Relaxed structures from a DFT study of Rh on Mo's site in MoTe2 (P63/mmc)

They can include metastable forms and reference structures, such as a clean host or a free molecule. Learned potentials proposed many of the starting structures, and made any amorphous part.

A periodic cell (Mo17RhTe36, charge -1), relaxed in r2SCAN+rVV10 with forces of up to 0.11 eV/Å left:
54
Lattice="10.6266 0 0 5.3133 9.2029 0 0 0 14.1809" pbc="T T T"
Te 12.375 7.185 1.61
Te 1.879 0.955 1.679
Te 5.338 0.992 1.733
Te 7.029 4.138 1.697
Te 8.887 7.164 1.722
Te 3.497 4.09 1.796
Te 5.313 7.185 1.776
Te 8.916 1.083 1.93
Te 10.612 4.012 1.935
Rh 10.919 1.872 3.542
Mo 3.55 1.973 3.541
Mo 6.958 2.17 3.542
Mo 5.311 5.118 3.542
Mo 8.699 5.179 3.543
Mo 12.406 5.324 3.542
Mo 10.693 8.125 3.541
Mo 14.043 8.061 3.542
Mo 7.146 8.19 3.541
Te 10.615 4.013 5.147
Te 8.918 1.087 5.156
Te 5.338 0.991 5.348
Te 3.497 4.091 5.288
Te 5.312 7.184 5.309
Te 1.882 0.951 5.405
Te 7.029 4.139 5.387
Te 8.888 7.166 5.36
Te 12.38 7.19 5.474
Te 3.538 2.049 8.839
Te 10.622 2.047 8.833
Te 7.077 2.051 8.84
Te 5.3 5.117 8.831
Te 8.845 5.111 8.839
Te 12.387 5.112 8.834
Te 7.077 8.178 8.84
Te 10.62 8.186 8.841
Te 14.166 8.188 8.835
Mo 1.77 1.028 10.631
Mo 5.316 1.032 10.635
Mo 8.859 1.036 10.631
Mo 3.538 4.101 10.632
Mo 7.074 4.1 10.634
Mo 10.624 4.093 10.632
Mo 5.311 7.162 10.633
Mo 8.855 7.161 10.633
Mo 12.399 7.162 10.63
Te 3.537 2.05 12.427
Te 10.623 2.046 12.428
Te 7.083 2.05 12.428
Te 5.299 5.118 12.433
Te 8.847 5.11 12.427
Te 12.386 5.114 12.428
Te 7.078 8.181 12.425
Te 10.623 8.181 12.425
Te 14.164 8.189 12.425

A periodic cell (Mo17RhTe36, charge -1, atomic moments summing to 1.8 μB), relaxed in r2SCAN+rVV10 with forces of up to 0.17 eV/Å left:
54
Lattice="10.6266 0 0 5.3133 9.2029 0 0 0 14.1809" pbc="T T T"
Te 8.926 7.144 1.63
Te 5.33 0.995 1.707
Te 7.052 4.12 1.725
Te 12.354 7.141 1.67
Te 1.803 0.959 1.811
Te 3.522 4.089 1.772
Te 10.564 4.12 1.811
Te 5.322 7.207 1.804
Te 8.943 1.091 1.924
Mo 3.611 2.005 3.542
Mo 6.961 2.108 3.543
Rh 10.837 2.148 3.541
Mo 5.316 5.113 3.542
Mo 8.727 5.237 3.543
Mo 12.369 5.177 3.542
Mo 7.297 8.042 3.542
Mo 10.628 8.141 3.542
Mo 14.014 8.075 3.542
Te 8.943 1.09 5.161
Te 1.802 0.959 5.273
Te 3.522 4.089 5.313
Te 10.564 4.118 5.271
Te 5.322 7.205 5.282
Te 5.327 0.993 5.378
Te 7.054 4.12 5.359
Te 12.354 7.14 5.415
Te 8.925 7.145 5.455
Te 3.537 2.042 8.834
Te 7.083 2.044 8.836
Te 10.624 2.042 8.832
Te 5.303 5.111 8.833
Te 8.849 5.107 8.839
Te 12.392 5.108 8.835
Te 7.078 8.178 8.837
Te 10.625 8.183 8.846
Te 14.166 8.183 8.833
Mo 1.77 1.025 10.632
Mo 5.313 1.031 10.634
Mo 8.859 1.027 10.632
Mo 3.539 4.089 10.632
Mo 7.077 4.093 10.632
Mo 10.625 4.087 10.631
Mo 5.31 7.158 10.63
Mo 8.853 7.157 10.631
Mo 12.403 7.157 10.632
Te 3.536 2.042 12.432
Te 7.084 2.044 12.429
Te 10.624 2.042 12.431
Te 5.303 5.112 12.43
Te 8.85 5.106 12.424
Te 12.391 5.106 12.428
Te 7.078 8.177 12.425
Te 10.626 8.179 12.419
Te 14.167 8.181 12.428

A periodic cell (Mo17RhTe36, charge +1), relaxed in r2SCAN+rVV10 with forces of up to 0.11 eV/Å left:
54
Lattice="10.6266 0 0 5.3133 9.2029 0 0 0 14.1809" pbc="T T T"
Te 5.312 1.045 1.722
Te 10.632 4.206 1.697
Te 5.314 7.078 1.686
Te 8.877 7.181 1.708
Te 12.376 7.188 1.726
Te 3.528 4.086 1.76
Te 7.118 4.101 1.757
Te 1.655 0.998 1.902
Te 8.977 1.012 1.895
Mo 3.565 2.047 3.543
Mo 7.056 2.062 3.543
Rh 10.632 2.372 3.543
Mo 5.314 5.103 3.543
Mo 12.354 5.138 3.544
Mo 8.909 5.164 3.543
Mo 7.051 7.979 3.541
Mo 14.209 8.001 3.54
Mo 10.609 8.229 3.542
Te 1.658 0.998 5.184
Te 8.976 1.01 5.188
Te 3.529 4.085 5.327
Te 7.119 4.1 5.329
Te 5.313 1.045 5.363
Te 10.632 4.206 5.39
Te 5.314 7.079 5.396
Te 8.875 7.182 5.377
Te 12.38 7.19 5.359
Te 3.536 2.035 8.836
Te 7.086 2.034 8.836
Te 10.625 2.039 8.84
Te 5.312 5.096 8.842
Te 8.852 5.108 8.841
Te 12.397 5.108 8.839
Te 7.081 8.176 8.841
Te 10.626 8.18 8.844
Te 14.171 8.174 8.84
Mo 1.772 1.023 10.634
Mo 5.317 1.028 10.631
Mo 8.861 1.022 10.633
Mo 3.544 4.083 10.631
Mo 7.091 4.081 10.631
Mo 10.63 4.09 10.63
Mo 5.319 7.152 10.631
Mo 8.858 7.159 10.633
Mo 12.404 7.159 10.631
Te 3.538 2.038 12.427
Te 7.085 2.036 12.428
Te 10.624 2.041 12.424
Te 5.312 5.097 12.42
Te 8.853 5.106 12.421
Te 12.397 5.108 12.422
Te 7.08 8.174 12.424
Te 10.628 8.179 12.421
Te 14.171 8.172 12.423

A periodic cell (Mo17RhTe36, charge +1, atomic moments summing to 1.8 μB), relaxed in r2SCAN+rVV10:
54
Lattice="10.6266 0 0 5.3133 9.2029 0 0 0 14.1809" pbc="T T T"
Te 5.325 1.017 1.72
Te 7.065 4.11 1.721
Te 5.319 7.132 1.72
Te 8.884 7.177 1.697
Te 12.392 7.172 1.712
Te 1.772 0.974 1.794
Te 3.524 4.085 1.758
Te 10.585 4.122 1.795
Te 8.947 1.073 1.883
Mo 3.561 2.018 3.541
Mo 7.01 2.102 3.542
Rh 10.788 2.141 3.541
Mo 5.307 5.109 3.542
Mo 8.769 5.19 3.543
Mo 12.382 5.151 3.542
Mo 7.106 8.068 3.54
Mo 14.175 8.08 3.541
Mo 10.637 8.184 3.541
Te 8.948 1.073 5.201
Te 1.772 0.973 5.288
Te 3.524 4.085 5.325
Te 10.585 4.121 5.287
Te 5.324 1.016 5.363
Te 7.066 4.109 5.364
Te 5.32 7.132 5.362
Te 8.884 7.178 5.386
Te 12.394 7.172 5.37
Te 3.536 2.04 8.838
Te 7.082 2.042 8.84
Te 10.623 2.042 8.84
Te 5.306 5.108 8.843
Te 8.85 5.11 8.841
Te 12.392 5.109 8.838
Te 7.08 8.179 8.842
Te 10.625 8.18 8.845
Te 14.166 8.18 8.839
Mo 1.771 1.026 10.634
Mo 5.316 1.03 10.633
Mo 8.859 1.026 10.633
Mo 3.538 4.09 10.632
Mo 7.085 4.091 10.633
Mo 10.627 4.092 10.631
Mo 5.313 7.161 10.632
Mo 8.857 7.16 10.633
Mo 12.403 7.159 10.633
Te 3.537 2.041 12.427
Te 7.083 2.043 12.426
Te 10.623 2.043 12.425
Te 5.305 5.108 12.421
Te 8.851 5.109 12.423
Te 12.39 5.109 12.426
Te 7.079 8.178 12.424
Te 10.625 8.18 12.421
Te 14.165 8.18 12.425

A periodic cell (Mo17RhTe36, charge +3), relaxed in r2SCAN+rVV10:
54
Lattice="10.6266 0 0 5.3133 9.2029 0 0 0 14.1809" pbc="T T T"
Te 8.889 7.181 1.729
Te 1.774 1.001 1.848
Te 5.326 1.026 1.79
Te 8.894 1.039 1.84
Te 3.55 4.096 1.783
Te 7.093 4.111 1.774
Te 10.613 4.121 1.843
Te 5.331 7.152 1.774
Te 12.402 7.17 1.777
Mo 3.561 2.064 3.604
Mo 7.081 2.082 3.606
Rh 10.657 2.077 3.552
Mo 5.322 5.113 3.585
Mo 12.429 5.135 3.601
Mo 8.801 5.199 3.603
Mo 7.128 8.089 3.603
Mo 14.188 8.142 3.606
Mo 10.625 8.176 3.592
Te 1.747 1.012 5.324
Te 8.924 1.055 5.334
Te 10.612 4.095 5.322
Te 5.332 1.033 5.393
Te 3.558 4.102 5.403
Te 7.089 4.112 5.414
Te 5.332 7.145 5.413
Te 12.406 7.171 5.408
Te 8.886 7.179 5.46
Te 3.524 2.027 8.792
Te 7.08 2.029 8.794
Te 10.618 2.035 8.801
Te 5.3 5.106 8.8
Te 8.851 5.1 8.794
Te 12.38 5.102 8.792
Te 7.074 8.183 8.796
Te 10.617 8.175 8.8
Te 14.156 8.18 8.792
Mo 1.763 1.021 10.589
Mo 5.308 1.021 10.577
Mo 8.854 1.018 10.586
Mo 3.534 4.082 10.573
Mo 7.081 4.085 10.571
Mo 10.623 4.084 10.581
Mo 5.307 7.16 10.574
Mo 8.849 7.155 10.572
Mo 12.393 7.156 10.573
Te 3.534 2.04 12.38
Te 7.075 2.04 12.378
Te 10.617 2.039 12.385
Te 5.303 5.104 12.367
Te 8.845 5.105 12.373
Te 12.39 5.106 12.375
Te 7.074 8.17 12.376
Te 10.618 8.174 12.372
Te 14.158 8.171 12.378

A periodic cell (Mo17RhTe36, charge -3), relaxed in r2SCAN+rVV10 with forces of up to 0.11 eV/Å left:
54
Lattice="10.6266 0 0 5.3133 9.2029 0 0 0 14.1809" pbc="T T T"
Te 1.984 0.933 1.625
Te 5.33 0.934 1.696
Te 8.673 0.995 1.681
Te 8.931 7.041 1.73
Te 12.359 7.07 1.708
Te 3.497 4.106 1.801
Te 7.077 4.142 1.757
Te 5.326 7.192 1.811
Te 10.612 3.758 2.208
Rh 10.661 1.247 3.28
Mo 3.671 2.025 3.521
Mo 6.926 2.114 3.525
Mo 7.256 8.191 3.492
Mo 14.02 8.182 3.51
Mo 5.306 5.103 3.558
Mo 10.656 8.091 3.566
Mo 8.746 5.172 3.663
Mo 12.416 5.225 3.65
Te 1.781 1.087 5.21
Te 8.885 1.167 5.163
Te 5.33 7.245 5.239
Te 3.546 4.07 5.345
Te 5.328 0.962 5.377
Te 7.012 4.103 5.4
Te 8.854 7.21 5.415
Te 12.423 7.21 5.443
Te 10.594 4.268 5.537
Te 3.538 2.044 8.834
Te 7.082 2.045 8.838
Te 10.624 2.042 8.835
Te 5.308 5.127 8.822
Te 8.845 5.108 8.809
Te 12.394 5.107 8.808
Te 7.077 8.184 8.84
Te 10.626 8.177 8.833
Te 14.172 8.187 8.83
Mo 1.778 1.03 10.639
Mo 5.316 1.028 10.63
Mo 8.856 1.026 10.638
Mo 3.542 4.101 10.627
Mo 7.081 4.099 10.63
Mo 10.625 4.103 10.617
Mo 8.855 7.141 10.625
Mo 12.409 7.147 10.622
Mo 5.312 7.165 10.636
Te 3.551 2.055 12.429
Te 7.078 2.051 12.431
Te 10.624 2.051 12.43
Te 5.307 5.118 12.433
Te 8.853 5.101 12.43
Te 12.387 5.106 12.425
Te 7.09 8.174 12.432
Te 10.626 8.167 12.416
Te 14.16 8.18 12.435

A periodic cell (Mo17RhTe36, atomic moments summing to 0.9 μB), relaxed in r2SCAN+rVV10 with forces of up to 0.11 eV/Å left:
54
Lattice="10.6266 0 0 5.3133 9.2029 0 0 0 14.1809" pbc="T T T"
Te 5.316 1.019 1.668
Te 10.628 4.216 1.685
Te 5.318 7.083 1.689
Te 8.876 7.182 1.719
Te 12.378 7.188 1.736
Te 3.529 4.073 1.771
Te 7.113 4.087 1.772
Te 1.669 1.027 1.918
Te 8.964 1.033 1.913
Mo 3.637 2.006 3.541
Mo 6.987 2.022 3.542
Rh 10.632 2.38 3.543
Mo 5.313 5.107 3.542
Mo 12.358 5.14 3.542
Mo 8.903 5.164 3.543
Mo 7.05 7.995 3.54
Mo 14.215 8.008 3.54
Mo 10.608 8.248 3.542
Te 1.669 1.025 5.167
Te 8.964 1.032 5.171
Te 3.529 4.074 5.312
Te 7.114 4.087 5.312
Te 12.381 7.19 5.349
Te 5.313 1.019 5.415
Te 10.629 4.216 5.399
Te 5.317 7.083 5.392
Te 8.874 7.184 5.366
Te 3.536 2.035 8.837
Te 7.087 2.035 8.837
Te 10.625 2.04 8.838
Te 5.312 5.097 8.838
Te 8.852 5.108 8.841
Te 12.399 5.107 8.839
Te 7.08 8.176 8.839
Te 10.626 8.179 8.843
Te 14.171 8.175 8.839
Mo 1.771 1.022 10.633
Mo 5.317 1.026 10.633
Mo 8.863 1.022 10.633
Mo 3.545 4.084 10.632
Mo 7.089 4.083 10.632
Mo 10.63 4.09 10.632
Mo 5.318 7.15 10.631
Mo 8.858 7.16 10.632
Mo 12.404 7.158 10.631
Te 3.536 2.036 12.428
Te 7.087 2.036 12.428
Te 10.625 2.04 12.427
Te 5.312 5.098 12.426
Te 8.851 5.107 12.423
Te 12.398 5.107 12.424
Te 7.08 8.175 12.425
Te 10.627 8.176 12.423
Te 14.17 8.172 12.425

A periodic cell (Mo17RhTe36, atomic moments summing to 2.8 μB), relaxed in r2SCAN+rVV10:
54
Lattice="10.6266 0 0 5.3133 9.2029 0 0 0 14.1809" pbc="T T T"
Te 5.316 1.01 1.72
Te 7.084 4.11 1.735
Te 8.914 7.148 1.666
Te 12.354 7.145 1.675
Te 1.745 0.995 1.84
Te 3.539 4.097 1.756
Te 10.606 4.136 1.767
Te 5.32 7.188 1.791
Te 8.918 1.046 1.877
Mo 3.589 2.039 3.542
Mo 7.005 2.079 3.542
Rh 10.702 2.194 3.542
Mo 5.322 5.101 3.542
Mo 8.817 5.18 3.543
Mo 12.393 5.157 3.543
Mo 7.246 8.068 3.542
Mo 14.027 8.074 3.543
Mo 10.629 8.158 3.542
Te 1.745 0.995 5.245
Te 8.917 1.046 5.209
Te 3.539 4.096 5.329
Te 7.085 4.107 5.348
Te 10.607 4.135 5.316
Te 5.321 7.186 5.295
Te 5.315 1.009 5.364
Te 8.913 7.148 5.418
Te 12.354 7.145 5.41
Te 3.537 2.041 8.834
Te 7.084 2.041 8.835
Te 10.624 2.041 8.836
Te 5.31 5.11 8.838
Te 8.852 5.108 8.84
Te 12.396 5.108 8.838
Te 7.082 8.179 8.837
Te 10.625 8.181 8.846
Te 14.168 8.18 8.836
Mo 1.772 1.024 10.632
Mo 5.314 1.03 10.632
Mo 8.858 1.025 10.632
Mo 3.543 4.088 10.631
Mo 7.084 4.088 10.632
Mo 10.628 4.087 10.631
Mo 5.314 7.16 10.631
Mo 8.854 7.158 10.632
Mo 12.404 7.158 10.632
Te 3.538 2.041 12.429
Te 7.085 2.041 12.429
Te 10.625 2.041 12.427
Te 5.31 5.111 12.425
Te 8.853 5.106 12.422
Te 12.395 5.106 12.424
Te 7.082 8.178 12.427
Te 10.626 8.179 12.419
Te 14.168 8.179 12.427

A periodic cell (Mo17RhTe36, charge +2, atomic moments summing to 0.9 μB), relaxed in r2SCAN+rVV10 with forces of up to 0.11 eV/Å left:
54
Lattice="10.6266 0 0 5.3133 9.2029 0 0 0 14.1809" pbc="T T T"
Te 5.316 1.047 1.729
Te 3.544 4.1 1.746
Te 7.103 4.11 1.733
Te 10.624 4.181 1.717
Te 5.318 7.114 1.691
Te 8.882 7.179 1.697
Te 12.379 7.182 1.718
Te 1.683 1.013 1.865
Te 8.943 1.021 1.854
Mo 3.556 2.064 3.54
Mo 7.067 2.08 3.539
Rh 10.62 2.291 3.539
Mo 5.322 5.119 3.539
Mo 12.376 5.136 3.539
Mo 8.869 5.157 3.539
Mo 7.078 8.027 3.537
Mo 14.193 8.044 3.537
Mo 10.618 8.214 3.54
Te 1.682 1.012 5.214
Te 8.944 1.02 5.223
Te 3.544 4.1 5.334
Te 7.105 4.108 5.346
Te 5.317 1.048 5.35
Te 10.624 4.181 5.36
Te 5.319 7.113 5.385
Te 8.881 7.179 5.382
Te 12.382 7.184 5.361
Te 3.538 2.043 8.842
Te 7.086 2.042 8.841
Te 10.626 2.045 8.845
Te 5.313 5.11 8.849
Te 8.854 5.114 8.845
Te 12.397 5.114 8.843
Te 7.083 8.185 8.844
Te 10.626 8.186 8.849
Te 14.17 8.182 8.844
Mo 1.776 1.03 10.638
Mo 5.318 1.035 10.635
Mo 8.859 1.031 10.636
Mo 3.544 4.093 10.635
Mo 7.093 4.09 10.634
Mo 10.631 4.097 10.633
Mo 5.319 7.165 10.636
Mo 8.858 7.167 10.636
Mo 12.405 7.165 10.636
Te 3.539 2.047 12.43
Te 7.085 2.046 12.431
Te 10.625 2.049 12.425
Te 5.313 5.11 12.421
Te 8.855 5.113 12.424
Te 12.395 5.115 12.425
Te 7.082 8.184 12.428
Te 10.626 8.187 12.422
Te 14.167 8.183 12.426

A periodic cell (Mo17RhTe36, charge +2, atomic moments summing to 0.9 μB), relaxed in r2SCAN+rVV10 with forces of up to 0.15 eV/Å left:
54
Lattice="10.6266 0 0 5.3133 9.2029 0 0 0 14.1809" pbc="T T T"
Te 5.362 0.991 1.731
Te 7.095 4.1 1.728
Te 12.444 7.142 1.742
Te 5.367 7.156 1.741
Te 8.925 7.156 1.694
Te 1.854 0.972 1.767
Te 8.936 1.066 1.842
Te 10.618 4.042 1.845
Te 3.579 4.079 1.757
Mo 3.6 2.012 3.555
Rh 10.82 1.967 3.554
Mo 7.042 2.086 3.555
Mo 5.352 5.114 3.555
Mo 12.446 5.109 3.555
Mo 8.788 5.189 3.557
Mo 7.175 8.12 3.554
Mo 14.221 8.134 3.556
Mo 10.672 8.154 3.554
Te 1.859 0.971 5.344
Te 8.939 1.067 5.269
Te 10.618 4.041 5.264
Te 5.364 0.991 5.379
Te 3.58 4.079 5.353
Te 7.096 4.098 5.384
Te 12.443 7.143 5.366
Te 5.367 7.155 5.37
Te 8.925 7.156 5.415
Te 3.537 2.047 8.844
Te 7.082 2.049 8.845
Te 10.623 2.048 8.846
Te 8.852 5.115 8.846
Te 12.391 5.114 8.842
Te 7.08 8.186 8.848
Te 14.164 8.188 8.843
Te 5.306 5.118 8.85
Te 10.626 8.184 8.852
Mo 1.77 1.031 10.64
Mo 5.314 1.034 10.639
Mo 8.856 1.031 10.639
Mo 3.536 4.097 10.638
Mo 7.084 4.097 10.638
Mo 10.626 4.096 10.637
Mo 5.31 7.171 10.64
Mo 8.854 7.164 10.638
Mo 12.402 7.162 10.639
Te 3.537 2.049 12.433
Te 7.082 2.05 12.433
Te 10.623 2.049 12.432
Te 5.306 5.118 12.426
Te 8.852 5.115 12.43
Te 12.39 5.114 12.435
Te 7.08 8.185 12.431
Te 10.626 8.184 12.425
Te 14.163 8.188 12.436

A periodic cell (Mo17RhTe36, charge +1), relaxed in r2SCAN+rVV10 with forces of up to 0.13 eV/Å left:
54
Lattice="10.6266 0 0 5.3133 9.2029 0 0 0 14.1809" pbc="T T T"
Te 8.904 7.19 1.642
Te 5.327 1.017 1.719
Te 7.083 4.108 1.711
Te 5.329 7.14 1.704
Te 12.391 7.172 1.718
Te 1.789 0.94 1.828
Te 3.546 4.096 1.781
Te 10.565 4.158 1.816
Te 8.978 1.085 1.923
Mo 3.584 2.012 3.544
Mo 7 2.117 3.547
Rh 10.824 2.176 3.545
Mo 5.362 5.139 3.544
Mo 12.383 5.166 3.543
Mo 8.722 5.274 3.545
Mo 7.149 7.974 3.544
Mo 14.193 8.054 3.544
Mo 10.621 8.182 3.544
Te 8.975 1.081 5.171
Te 1.789 0.941 5.261
Te 3.545 4.096 5.306
Te 10.568 4.159 5.27
Te 5.323 1.016 5.37
Te 7.085 4.108 5.38
Te 5.328 7.138 5.384
Te 8.903 7.19 5.447
Te 12.392 7.171 5.371
Te 3.547 2.048 8.84
Te 10.637 2.05 8.841
Te 7.095 2.051 8.843
Te 5.316 5.112 8.846
Te 8.861 5.117 8.844
Te 12.405 5.115 8.839
Te 7.091 8.185 8.846
Te 10.639 8.19 8.85
Te 14.179 8.187 8.842
Mo 1.784 1.033 10.637
Mo 5.327 1.04 10.635
Mo 8.873 1.034 10.634
Mo 3.549 4.095 10.635
Mo 7.096 4.099 10.636
Mo 10.64 4.099 10.633
Mo 5.325 7.165 10.634
Mo 8.868 7.168 10.635
Mo 12.417 7.163 10.635
Te 3.548 2.049 12.432
Te 7.096 2.05 12.428
Te 10.636 2.051 12.428
Te 5.315 5.114 12.425
Te 8.863 5.116 12.425
Te 12.403 5.114 12.43
Te 7.09 8.183 12.426
Te 10.64 8.187 12.42
Te 14.179 8.186 12.427

A periodic cell (Mo17RhTe36, atomic moments summing to 0.9 μB), relaxed in r2SCAN+rVV10 with forces of up to 0.11 eV/Å left:
54
Lattice="10.6266 0 0 5.3133 9.2029 0 0 0 14.1809" pbc="T T T"
Te 5.297 1.004 1.688
Te 10.593 4.169 1.729
Te 5.301 7.083 1.712
Te 8.868 7.173 1.696
Te 12.366 7.165 1.732
Te 3.509 4.054 1.774
Te 7.088 4.079 1.763
Te 1.695 0.97 1.871
Te 8.959 1.041 1.915
Mo 3.586 1.982 3.547
Mo 6.966 2.025 3.547
Rh 10.721 2.285 3.544
Mo 5.296 5.09 3.546
Mo 12.347 5.127 3.546
Mo 8.836 5.193 3.546
Mo 7.075 7.978 3.545
Mo 14.182 8.016 3.545
Mo 10.599 8.213 3.546
Te 1.695 0.969 5.223
Te 8.96 1.039 5.177
Te 3.508 4.055 5.319
Te 7.089 4.079 5.328
Te 5.297 1.002 5.405
Te 10.591 4.171 5.362
Te 5.301 7.083 5.378
Te 8.867 7.173 5.395
Te 12.368 7.166 5.36
Te 3.54 2.038 8.84
Te 7.092 2.038 8.84
Te 10.63 2.042 8.84
Te 5.313 5.101 8.844
Te 8.855 5.109 8.847
Te 12.401 5.109 8.842
Te 7.083 8.178 8.844
Te 10.63 8.179 8.849
Te 14.173 8.179 8.841
Mo 1.774 1.023 10.637
Mo 5.32 1.027 10.637
Mo 8.866 1.024 10.637
Mo 3.545 4.085 10.636
Mo 7.089 4.084 10.637
Mo 10.633 4.088 10.636
Mo 5.318 7.153 10.636
Mo 8.859 7.159 10.637
Mo 12.408 7.157 10.636
Te 3.541 2.038 12.434
Te 7.092 2.038 12.434
Te 10.63 2.042 12.434
Te 5.312 5.102 12.43
Te 8.855 5.108 12.426
Te 12.401 5.108 12.43
Te 7.083 8.177 12.43
Te 10.632 8.178 12.424
Te 14.173 8.177 12.431

A periodic cell (Mo17RhTe36, charge -2, atomic moments summing to 0.9 μB), relaxed in r2SCAN+rVV10 with forces of up to 0.15 eV/Å left:
54
Lattice="10.6266 0 0 5.3133 9.2029 0 0 0 14.1809" pbc="T T T"
Te 5.266 0.959 1.627
Te 8.833 7.194 1.641
Te 5.277 7.053 1.728
Te 3.498 4.027 1.78
Te 10.558 4.127 1.777
Te 12.326 7.146 1.789
Te 1.733 0.934 1.9
Te 7.122 4.008 1.873
Te 8.948 1.025 1.958
Mo 6.862 1.836 3.561
Mo 3.666 1.951 3.565
Rh 10.775 2.219 3.569
Mo 5.252 5.074 3.564
Mo 12.35 5.082 3.565
Mo 8.87 5.347 3.563
Mo 7.075 7.92 3.563
Mo 14.182 8.007 3.564
Mo 10.485 8.232 3.565
Te 1.732 0.932 5.232
Te 8.945 1.024 5.17
Te 7.126 4.007 5.25
Te 12.327 7.149 5.342
Te 3.498 4.029 5.351
Te 10.559 4.129 5.353
Te 5.278 7.054 5.402
Te 5.268 0.961 5.5
Te 8.832 7.197 5.486
Te 3.535 2.037 8.858
Te 7.092 2.039 8.857
Te 10.63 2.041 8.854
Te 5.312 5.098 8.854
Te 8.852 5.105 8.861
Te 12.4 5.107 8.858
Te 7.075 8.173 8.861
Te 10.627 8.176 8.865
Te 14.172 8.176 8.853
Mo 1.769 1.019 10.657
Mo 5.316 1.024 10.657
Mo 8.869 1.018 10.655
Mo 3.547 4.084 10.657
Mo 7.085 4.087 10.658
Mo 10.63 4.087 10.657
Mo 5.309 7.142 10.657
Mo 8.854 7.154 10.657
Mo 12.407 7.155 10.654
Te 10.632 8.173 12.445
Te 3.538 2.036 12.456
Te 7.094 2.037 12.457
Te 10.628 2.04 12.46
Te 5.313 5.097 12.463
Te 8.853 5.104 12.453
Te 12.399 5.108 12.455
Te 7.075 8.172 12.451
Te 14.17 8.175 12.458

A periodic cell (Mo17RhTe36, charge -2, atomic moments summing to 1 μB), relaxed in r2SCAN+rVV10 with forces of up to 0.13 eV/Å left:
54
Lattice="10.6266 0 0 5.3133 9.2029 0 0 0 14.1809" pbc="T T T"
Te 8.924 7.154 1.649
Te 12.356 7.195 1.574
Te 5.345 0.985 1.678
Te 7.029 4.149 1.702
Te 1.82 0.98 1.787
Te 3.483 4.084 1.797
Te 5.313 7.225 1.798
Te 8.877 1.059 1.915
Te 10.606 4.099 1.877
Mo 3.647 1.959 3.531
Rh 10.77 2.023 3.532
Mo 6.931 2.133 3.535
Mo 5.302 5.131 3.53
Mo 8.718 5.228 3.53
Mo 12.382 5.363 3.531
Mo 13.963 8.046 3.535
Mo 7.267 8.09 3.53
Mo 10.678 8.133 3.531
Te 8.881 1.061 5.153
Te 10.608 4.096 5.184
Te 1.82 0.985 5.28
Te 3.484 4.086 5.265
Te 5.314 7.219 5.27
Te 5.342 0.982 5.388
Te 7.032 4.145 5.353
Te 8.922 7.154 5.412
Te 12.356 7.195 5.492
Te 3.536 2.041 8.815
Te 7.076 2.042 8.818
Te 10.621 2.042 8.815
Te 5.3 5.108 8.807
Te 8.841 5.102 8.816
Te 12.388 5.104 8.812
Te 7.076 8.17 8.813
Te 10.618 8.179 8.824
Te 14.166 8.181 8.815
Mo 1.772 1.016 10.61
Mo 5.311 1.029 10.617
Mo 8.853 1.03 10.614
Mo 3.538 4.092 10.613
Mo 7.072 4.09 10.615
Mo 10.62 4.092 10.614
Mo 5.313 7.154 10.612
Mo 8.847 7.151 10.614
Mo 12.399 7.152 10.611
Te 3.532 2.042 12.413
Te 7.079 2.042 12.415
Te 10.623 2.039 12.408
Te 5.298 5.111 12.417
Te 8.842 5.103 12.413
Te 12.387 5.104 12.412
Te 7.076 8.173 12.411
Te 10.62 8.172 12.404
Te 14.165 8.179 12.407

A periodic cell (Mo17RhTe36, charge -1, atomic moments summing to 1.8 μB), relaxed in r2SCAN+rVV10 with forces of up to 0.19 eV/Å left:
54
Lattice="10.6266 0 0 5.3133 9.2029 0 0 0 14.1809" pbc="T T T"
Te 5.306 0.963 1.636
Te 5.326 7.125 1.73
Te 8.891 7.192 1.68
Te 12.374 7.173 1.679
Te 1.784 0.987 1.832
Te 3.523 4.063 1.799
Te 7.104 4.077 1.771
Te 8.852 1.026 1.898
Te 10.606 4.082 1.853
Mo 3.673 1.944 3.544
Mo 6.882 1.998 3.544
Rh 10.689 2.019 3.542
Mo 5.331 5.113 3.543
Mo 12.4 5.239 3.544
Mo 8.814 5.271 3.544
Mo 14.137 8.026 3.543
Mo 7.126 8.054 3.543
Mo 10.633 8.196 3.545
Te 8.853 1.025 5.189
Te 10.604 4.083 5.233
Te 1.784 0.987 5.257
Te 3.523 4.064 5.288
Te 7.106 4.077 5.314
Te 5.325 7.122 5.359
Te 8.89 7.194 5.406
Te 12.376 7.175 5.408
Te 5.304 0.962 5.453
Te 3.536 2.031 8.842
Te 7.082 2.032 8.844
Te 10.622 2.031 8.841
Te 5.309 5.095 8.838
Te 8.851 5.096 8.841
Te 12.393 5.094 8.84
Te 7.078 8.165 8.842
Te 10.623 8.169 8.847
Te 14.168 8.166 8.839
Mo 1.771 1.012 10.637
Mo 5.313 1.018 10.64
Mo 8.86 1.012 10.636
Mo 3.544 4.081 10.637
Mo 7.085 4.082 10.639
Mo 10.626 4.081 10.638
Mo 5.314 7.144 10.636
Mo 8.854 7.145 10.637
Mo 12.403 7.144 10.635
Te 3.535 2.031 12.435
Te 7.085 2.031 12.434
Te 10.623 2.03 12.433
Te 5.309 5.096 12.438
Te 8.851 5.097 12.435
Te 12.393 5.096 12.434
Te 7.079 8.165 12.431
Te 10.626 8.163 12.426
Te 14.167 8.165 12.431
